Nb₂TiZr₃N₆ [Pm]; PBEsol; N(E) within ~0.4 eV of E_F 0.382 states/eV per atom
Ti4TaW3C4 [Cm]; PBEsol; N(E) within ~0.4 eV of E_F 0.655 states/eV per atom
Pd₉EuGd₂As₆ [C2/m]; PBE+U; magnetic moment per atom 0.40 μ_B/atom
MgZnO2 [R-3m], +1.5% uniaxial strain along [11-20]; r2SCAN; V/N 9.6 Å³ per atom
InSc₂N₃ [I4/mmm]; SevenNet-0 (machine-learned potential) (remark: without LO-TO splitting); maximum zone-center phonon frequency (no LO-TO splitting) 512 1/cm
W2MoSi6 [C222], -2% biaxial strain in the (010) plane; PET-OMAD-S (machine-learned potential); strain energy 16.03 meV per atom; mean in-plane stress σ_∥ (positive = tensile) -10.00 GPa
Nb₂O₅ [I4/mmm]; PBE; heat of formation -2.51 eV per atom; vs measured: Nb2O5 (phase not stated): formation enthalpy = -1905.8 kJ/mol, or -2.8218 eV/atom
2H-PbI2 [P-3m1], -0.75% biaxial strain in the (0001) plane; PBE+D3(BJ); calculated min. direct gap 2.195 eV; vs measured: unstrained PbI2 (hexagonal, P-3m1): band gap = 2.3 eV (300 K, direct)
InGaAl2O6 [Cm]; HSE06; calculated E_gap 4.66 eV
CaCu5-type Pt₅Nd, +2% uniaxial strain along [0001], other dimensions held; PBE; magnetic moment per atom 0.54 μ_B/atom
Cd₃SSeTe [P3m1]; SevenNet-0 (machine-learned potential); bulk modulus B_0 41 GPa
Co3Pd [C2/m], +0.75% biaxial strain in the (001) plane; PBEsol; unit-cell parameter a 8.859 Å; unit-cell parameter b 5.139 Å; c-axis lattice parameter 4.352 Å; volumetric mass density 10.07 g/cm3; average nearest-neighbor distance 2.444 Å; shortest center-to-vertex distance in the Co coordination polyhedron 2.402 Å
GaCuSiO₄ [Cc], +1.5% biaxial strain in the (001) plane; PBE; lowest optical phonon frequency at Γ (imaginary shown as negative) 85.59 1/cm
spinel Cr₂CoO₄, -2.4% biaxial strain in the (001) plane, other dimensions held; PBEsol (remark: doubtful); strain energy 17.21 meV per atom
Zr₂SrBaO₆ [P4/mmm]; PBE; average electron effective mass 0.48 m0
AlYBi₂O₆ [P4/mmm]; PBEsol; heat of formation -1.86 eV per atom
Co2PtNiSi4 [Pm]; PET-OMat-S (machine-learned potential); V/N 12.8 Å³ per atom
Ga5AlSb6 [Cm]; PBE+D3; heat of formation -0.15 eV per atom
Fe₃Si [Pm3̄m]; PBE; N(E) within ~0.2 eV of E_F 0.697 states/eV per atom; Fermi-surface average of v_F 2.673 10⁵ m/s; spin polarization P close to the Fermi level -60.03 %; maximum spin magnetic moment on a single atom 2.168 μB; vs measured: Fe3Si (Fm-3m): ordered moment = 1.2 μB (for Fe)
Zn₂Cd₂S₃Se [Pm]; PBE+D3; heat of formation -0.75 eV per atom
CrN [I4/mmm], +0.5% biaxial strain in the (001) plane; PBEsol; maximum spin magnetic moment on a single atom 2.161 μB; strain energy 0.688 meV per atom; mean in-plane stress σ_∥ (positive = tensile) 3.254 GPa; vs measured: unstrained CrN (orthorhombic, Pnma): ordered moment = 2.4 μB (for Cr)
Mo4S4SeTe3 [Cm], -0.8% biaxial strain in the (100) plane; GLLB-SC; average electron effective mass 0.72 m0
ReTiTe₄ [P6̄m2]; LDA; N(E) within ~0.2 eV of E_F 0.715 states/eV per atom
SnZnAg₂O₄ [P3̄m1]; MACE-MPA-0 (machine-learned potential); heat of formation -0.88 eV per atom